DFT results

| Crystal | Symmetry | System | Functional | Calculated E_g (direct) [eV] | experimental value |
|---|---|---|---|---|---|
| monoclinic K4HClBr2 | #10 | +2.25% equibiaxial strain in (001) | M06-SX | 5.123 | - |
| rhombohedral NaSnAs | #160 | - | PBEsol0 | 1.684 | NaSnAs (P63mc): smallest direct gap 0.76 eV (powder, diffuse reflectance) |
| trigonal Hg2Mg4SeTe5 | #156 | - | evGW@r²SCAN | 0.871 | - |
| SrAg2S2 | I4/mmm | on the lattice of BaAg2S2 | DFT-r2SCAN | 0.960 | - |